Computed values

crystal & symmetry & method & volume per atom [Å3/atom] & measured \\
\hline
HfSiO4 & I41/amd & PET-OMat-S (machine-learned potential) & 11.0 & volume 10.73 Å³/atom (diffraction) \\